GGA-PBEsol predicts that monoclinic NbTi2Te4 (C2/m) (+2.25% (001) biaxial strain) has a first-shell Nb bond distance (max.) of 3.206 Å and a perpendicular strain ε⊥ along the (001) normal of -1.185 %.
r²SCAN+D3(BJ)-ATM predicts that hexagonal NaRbCsAs (P63mc) has a calculated bandgap energy of 0.6 eV.
LDA predicts that trigonal Al2In4N3Sb3 (P3m1) (at 0.5 gigapascals) has a calculated bandgap energy of 0.0 eV.
HSE06+BSE predicts that monoclinic TiAlLaO5 (C2/c) (remark: doubtful) has a lowest direct exciton binding energy of 0.923 eV and a BSE refractive index at 589 nm of 2.075.
r²SCAN gives tetragonal NiCo2Ir12 (I4/m) a volume of 14 Å^3/atom.
GGA-PBEsol gives MgCd2Sn2S5 (R-3m) a GH of 31.84 GPa, a Hill Young's modulus EH of 83.37 GPa, a single-crystal elastic constant C11 of 112.8 GPa, a single-crystal elastic constant C12 of 49.93 GPa and a single-crystal elastic constant C13 of 55.08 GPa.
HISS predicts that cubic Sm3LaN4 (Pm-3m) (uniaxial strain ε = -2.4% along [110]) has a net spin moment of 1.9 μB per atom.
PBEsol+SOC gives hexagonal PtRu6Rh (P-6m2) an electronic DOS in a window of about ±0.2 eV centered on the Fermi energy of 1.009 states/eV per atom.
GGA-PBEsol predicts that tetragonal Cr8Re (I4/mmm) has an electronic DOS in a window of about ±0.2 eV centered on the Fermi energy of 0.806 states/eV per atom.
r²SCANh predicts that tetragonal SnCd4Se5 (I-4) has a calculated minimum direct band gap of 2.191 eV.
GGA-PBEsol predicts that monoclinic Co7Ta2 (C2/m) (in the Hf2Co7 lattice) has an electronic DOS in a window of about ±0.2 eV centered on the Fermi energy of 1.459 states/eV per atom, a spin polarization ratio near the Fermi energy of -54.80 % and a largest local magnetic moment (spin contribution) of 1.112 Bohr magnetons.
PBEsol+D3(BJ) gives khatyrkite (CuAl2) an electronic DOS in a window of about ±0.2 eV centered on the Fermi energy of 0.339 states/eV per atom.
PET-OMat-S (machine-learned potential) predicts that MgCdSe2 (Amm2) has a volume of 30 Å^3/atom.
MACE-MPA-0 (machine-learned potential) gives orthorhombic Sb2Te2Se (Immm) a lowest Γ-point phonon frequency excluding acoustic modes (imaginary reported as negative) of -69.64 cm-1.
PBEsol+DMFT gives tetragonal Fe3B (I-42m) (+1.5% (001) biaxial strain) a calculated bandgap energy of 0.0 eV.
HSE predicts that triclinic AlPS2Se2 (P1) has a K0 of 22 GPa.
PET-OMat-S (machine-learned potential) predicts that SnGe5S6 (P2/m) has an enthalpy of formation of -0.2 eV/atom.
r²SCAN gives monoclinic HgCa2O2I2 (C2/m) (in the Ca2HgO2Br2 lattice) a CBM effective mass of 0.49 m0.
N12 predicts that tetragonal IrRhSrGe2 (I-4m2) has an electronic DOS in a window of about ±0.2 eV centered on the Fermi energy of 0.304 states/eV per atom.
Experimentally, ZrSe3 (ZrSe3 type, P21/m) at ambient pressure has an optical gap of 1.25 eV. GFN1-xTB (tight binding) predicts that orthorhombic ZrSe3 (Cmcm) (at 3 gigapascals) has a calculated bandgap energy of 0.0 eV.
PET-MAD-S 1.6+D3(BJ) (machine-learned potential) predicts that orthorhombic Ga4InP4Sb (Imm2) (-2% (001) biaxial strain) has an energy relative to the unstrained structure of 6.216 meV/atom and a ⟨σ∥⟩ (tension positive) of -2.310 GPa.
When Zn3CdO4 (alloy, P63mc) is measured, the band gap is 2.46 eV (film, near-band-edge luminescence). HSE predicts that tetragonal Zn3CdO4 (P-4m2) (-2.25% equibiaxial strain in (001), other strain components zero) has a calculated bandgap energy of 1.8 eV.
PET-OMAD-S+D3(BJ) (machine-learned potential) predicts that monoclinic Pt2SnTiS8 (C2/m) (uniaxial strain ε = +1.6% along [001]) has a volume of 19 Å^3/atom.
r²SCAN gives orthorhombic SnHg2STeSe (Cmcm) an enthalpy of formation of -0.2 eV/atom.